First-principles data

GeSiAs2O (space group Cc), ε_biax = -2.4% in the (100) plane by PBEsol → V/N 19.5 Å³/atom
aluminum tantalate (space group Cmc21) by PBE → V/N 12.2 Å³/atom [experiment: AlTaO4 (C2/m): volume = 11.73 Å³/atom (diffraction)]
MgCdZnS3 (space group P3m1) by PBE → V/N 23.1 Å³/atom
PbZnTe2 (space group P-6m2) by LDA → V/N 36.6 Å³/atom